Simulation summary

Lu$_{12}$Ta$_{3}$ReO$_{28}$ (space group C2)
functional: DFT-r2SCAN
formation energy: -3.54 eV/atom

gallium iodate (space group P6$_{3}$)
functional: r²SCAN+rVV10
formation energy: -0.71 eV/atom

La$_{11}$LuY$_{12}$O$_{24}$(O$_{2}$)$_{12}$ (space group Cm)
functional: DFT-r2SCAN
formation energy: -3.16 eV/atom

Sr$_{4}$Sn$_{11}$WO$_{16}$ (space group P1)
functional: DFT-r2SCAN
formation energy: -1.75 eV/atom

K2WO4 (space group I4/mmm)
functional: DFT-r2SCAN
formation energy: -2.28 eV/atom
expt.: K2WO4 (C2/m): formation enthalpy = -1581 kJ/mol

Fe$_{2}$Al$_{13}$ (space group P$\bar{1}$)
functional: DFT-r2SCAN
formation energy: -0.05 eV/atom

K$_{2}$MgSnS$_{4}$ (space group C2), no spin
functional: r²SCAN+rVV10
formation energy: -1.24 eV/atom

HgSn$_{4}$S$_{8}$ (space group R$\bar{3}$m)
functional: r²SCANh
formation energy: -0.39 eV/atom

Li$_{5}$GeAs$_{3}$ (space group C2/m), no spin
functional: DFT-r2SCAN
formation energy: -0.66 eV/atom

MgHg2Te3 (space group Cc)
functional: DFT-HSE06
formation energy: -0.53 eV/atom

BaHoAgTe$_{3}$ (space group Cmcm)
functional: DFT-r2SCAN
formation energy: -1.48 eV/atom

CuGa31Sb8As24 (space group R3m)
functional: r²SCAN+rVV10
formation energy: -0.33 eV/atom

CsCl-type HfRu
functional: r²SCAN+rVV10
formation energy: -0.87 eV/atom
expt.: formation enthalpy = -184 kJ/mol (by calorimetry)

Ba7BiW16O48 (space group P1)
functional: r²SCAN+U
formation energy: -2.37 eV/atom

Tb$_{2}$Ir$_{2}$Si (space group C2/c)
functional: DFT-r2SCAN
formation energy: -1.05 eV/atom

Ra2CaOsO6 (space group Fm-3m)
functional: DFT-r2SCAN
formation energy: -2.48 eV/atom

Ba11Sr4YO16 (space group I4/mmm)
functional: r²SCAN0
formation energy: -2.79 eV/atom

TlCo$_{3}$S$_{3}$ (space group R$\bar{3}$), no spin
functional: DFT-r2SCAN
formation energy: -0.30 eV/atom

MgCoNi (space group Cmcm)
functional: DFT-r2SCAN
formation energy: -0.06 eV/atom

Cs$_{2}$CaTe$_{2}$ (space group Ibam)
functional: DFT-HSE06
formation energy: -1.41 eV/atom

bismuth telluride (space group R$\bar{3}$m)
functional: HSE06+D3
formation energy: -0.26 eV/atom
expt.: formation enthalpy = -78.24 kJ/mol (298 K)

NaNbO$_{2}$F$_{2}$ (space group P2$_{1}$/c)
functional: r²SCAN+rVV10
formation energy: -3.14 eV/atom

Ba$_{7}$HfN$_{6}$ (space group Pbcn)
functional: r²SCAN+rVV10
formation energy: -0.94 eV/atom

Ag2HgSiSe4 (space group I-4)
functional: r²SCAN+rVV10
formation energy: -0.30 eV/atom

Ba$_{3}$Mg$_{2}$Bi$_{4}$ (space group C2/m)
functional: r²SCAN+rVV10
formation energy: -0.93 eV/atom

Ca$_{7}$ZnSn$_{16}$O$_{40}$ (space group Fmm2)
functional: DFT-HSE06
formation energy: -1.94 eV/atom

CaCo2B6 (space group Immm)
functional: DFT-r2SCAN
formation energy: -0.35 eV/atom

lanthanum cuprate (space group Cmce)
functional: DFT-r2SCAN
formation energy: -2.85 eV/atom

FeIrO$_{4}$ (space group I4$_{1}$md)
functional: DFT-HSE06
formation energy: -1.08 eV/atom

RbFeF3 (space group Cmmm)
functional: r²SCAN+U
formation energy: -2.78 eV/atom

Mg$_{4}$Ir$_{2}$B$_{3}$ (space group C2/m)
functional: DFT-r2SCAN
formation energy: -0.41 eV/atom

La$_{2}$AlTe (space group Cmcm)
functional: r²SCAN+rVV10
formation energy: -1.12 eV/atom